First-principles data

Compound; Space group; System; observed; Method; Remark; Highest zone-center phonon frequency [cm⁻¹]
Sc₂GeSb₂Te₇; P3̄m1, #164; (0001) in-plane biaxial strain of -1%; -; r²SCAN+rVV10; without LO-TO splitting; 248
GaAlN2; R-3m; +2.4% uniaxial strain along [11-20]; -; PBEsol; without LO-TO splitting; 673
Zr₂Te; P3̄m1, #164; -; -; HSE12s; without LO-TO splitting; 246
Rb₄Br₂IClF₄; Amm2, #38; -; -; r²SCAN; without LO-TO splitting; 346
BaN₂; C2/c, #15; -; -; PBEsol; without LO-TO splitting; 1602
1T-PtS2; P-3m1; +3% biaxial strain in the (10-10) plane, other dimensions held; PtS2 (P-3m1): highest zone-centre phonon = 343 cm⁻¹ (film, Raman); SevenNet-l3i5+D3(BJ) (machine-learned potential); without LO-TO splitting; 288
Ti₃C₂N; P3̄m1, #164; +1.6% strain applied along the [11̄00] axis; -; SevenNet-l3i5 (machine-learned potential); without LO-TO splitting; 659
Nb₄Ta; R3̄m, #166; in the unit cell of TaMo₄; -; HSE06; without LO-TO splitting; 239
Ti₂HfBa₃O₉; P3̄m1, #164; -; -; SevenNet-0 (machine-learned potential); without LO-TO splitting; 741
MgV₅; Cmmm, #65; -; -; r²SCAN; without LO-TO splitting; 378
3R-NbSe₂; -; -1% strain applied along the [112̄0] axis; -; optB88-vdW; without LO-TO splitting; 273
HgMgO₂; R3̄m, #166; -; -; PBEsol+D3(BJ); without LO-TO splitting; 682
VSrO₂; R3̄m, #166; -; -; PBEsol; "not the ground state; without LO-TO splitting"; 437
Cu2Sb-type AlMnGe; -; +2% [001] uniaxial strain, lateral dimensions fixed; -; r²SCAN; without LO-TO splitting; 323
RhNb₃; P4/mmm, #123; -; -; PBEsol; without LO-TO splitting; 250
CuCsC₂; P4/mmm, #123; -; CuCsC2 (P42/mmc): highest zone-centre phonon = 1945 cm⁻¹ (powder, Raman); HSE06; without LO-TO splitting; 2030